Al2CO in P-6m2
functional: HSE06 hybrid DFT
computed band gap: 2.95 eV

cubic SnK2Cl6, (001)-plane biaxial strain: +0.75%
functional: HSE06 hybrid DFT
computed band gap: 3.77 eV

anatase-type SnO2
functional: HSE06 hybrid DFT
computed band gap: 2.87 eV
experiment: SnO2 (rutile, P42/mnm): band gap = 3.7 eV

ordered Hf0.5Zr0.5O2 in Pmmn
functional: DFT (PBEsol)
computed band gap: 4.18 eV

PbCdPt in F-43m
functional: PW91
computed band gap: 0.00 eV

AlGa2N3 in Imm2
functional: HSE06@PBE
computed band gap: 3.80 eV
experiment: AlGa2N3 (alloy, P63mc): band gap = 4.09 eV (film, photoluminescence peak)

Mo2SSeTe2 in P3m1, (0001)-plane biaxial strain: +1.5%
functional: HSE06@PBE
remark: doubtful: the step to a band edge, which was taken from another method's bands, may not hold here
computed band gap: 0.66 eV

Ga4C in R-3m, -0.5% biaxial strain in the (0001) plane
functional: r2SCAN meta-GGA
computed band gap: 0.00 eV

ScInAl2N4 in I-4, +2% biaxial strain in the (001) plane, other dimensions held
functional: DFT-LDA
computed band gap: 2.51 eV

Ca2PH in P3m1
functional: DFT (PBE)
computed band gap: 1.61 eV

ScAlN2 in R-3m, +3% uniaxial strain along [11-20], other dimensions held
functional: AM05
computed band gap: 0.64 eV

hexagonal Ge2Sb2Te5 in P-3m1, +2% uniaxial strain along [1-100], other dimensions held
functional: vdW-DF-C09
computed band gap: 0.19 eV
experiment: unstrained Ge2Sb2Te5 (hexagonal, P-3m1): optical gap = 0.5 eV

SnMg2GeO6 in R3
functional: HSE06@PBE
computed band gap: 4.19 eV

AuBr in F-43m
functional: PBE0
computed band gap: 0.00 eV

ordered Ga0.75Al0.25N in P3m1, (0001)-plane biaxial strain: +1%
functional: HSE06@PBE
computed band gap: 3.56 eV
experiment: Ga0.75Al0.25N (alloy, P63mc): band gap = 3.95 eV (film, 106 nm, 300 K, spectroscopic ellipsometry)

hexagonal FeGe in P6/mmm, AFM, alternating (0001) planes
functional: WC
computed band gap: 0.00 eV
experiment: FeGe (hexagonal kagome (CoSn type), P6/mmm): band gap = 0 eV (metallic, no gap)

Mo2NbSn2S10 in P-3m1
functional: r2SCAN meta-GGA
computed band gap: 0.00 eV

ScTaO4 in P-4m2, at 3 GPa
functional: HSEsol
computed band gap: 4.00 eV

Sn3Se2 in P21/m
functional: HSE06 hybrid DFT
computed band gap: 0.00 eV

TaHfSi2 in R-3m
functional: LDA (VWN)
computed band gap: 0.00 eV

AlTi3HfN3 in P-3m1, -1% uniaxial deformation along [0001]
functional: DFT (PBEsol)
computed band gap: 0.00 eV

Pd3Co5 in P-6m2, -0.5% uniaxial deformation along [0001]
functional: DFT (PBE)
computed band gap: 0.00 eV

ordered Si0.625Ge0.375 in P-43m, (111)-plane biaxial strain: +2.4%
functional: PW91
computed band gap: 0.30 eV

BeZnSeTe in P3m1, -0.75% biaxial strain in the (0001) plane
functional: PBE+D3(BJ)
computed band gap: 1.48 eV